1. chalcopyrite zinc germanium arsenide, (001) in-plane biaxial strain of +1.2%: HSE06 calculated band gap E_g 0.8 eV; vs lab value: unstrained ZnGeAs2 (I-42d): band gap = 1.15 eV
2. GaBiIn2S6 (#8): rVV10 calculated band gap E_g 1.1 eV
3. GaAl2B2P5 (#160): HSE06 calculated band gap E_g 1.4 eV
4. PbP (P-3m1): HSE06 calculated band gap E_g 0.0 eV
5. TaVNi6 (#65): LDA calculated band gap E_g 0.0 eV
6. BeMg2CdTe4 (P-42m): HSE06 calculated band gap E_g 2.6 eV
7. ordered As2Se1.5Te1.5 (#8): evGW@r2SCAN calculated band gap E_g 0.7 eV; vs lab value: As2Se1.5Te1.5 (alloy, amorphous): optical gap = 0.94 eV (optical absorption edge)
8. In4BiSb3 (#215): HSE06 calculated band gap E_g 0.0 eV
9. ordered AlSb0.75P0.25 (#215): HSE06 calculated band gap E_g 1.5 eV
10. open-framework Si (Si24) (Cmcm), +2.25% shear strain between [010] and [001]: RS-DDH calculated band gap E_g 0.9 eV; vs lab value: unstrained Si (Si24, orthorhombic, Cmcm): band gap = 1.3 eV (direct, approximate value)
11. Ta3HfV2C6 (P4mm): optB88-vdW calculated band gap E_g 0.0 eV
12. SrAlInSnO6 (#146): LDA calculated band gap E_g 3.0 eV
13. Al4P2AsSb (Pmm2), at 2 GPa: PBEsol calculated band gap E_g 0.3 eV
14. ordered MgS0.25Te0.25Se0.5 (#38): HISS calculated band gap E_g 3.0 eV
15. zinc(II) oxide (ZnO) (#160), +4.5% uniaxial deformation along [0001], cell otherwise fixed: PBEsol calculated band gap E_g 0.6 eV; vs lab value: unstrained ZnO (P63mc): band gap = 3.35 eV (300 K)
16. ordered Ba0.5Sr0.5Al1.5Ga0.5O4 (#143): GW (G0W0@r2SCAN) calculated band gap E_g 6.5 eV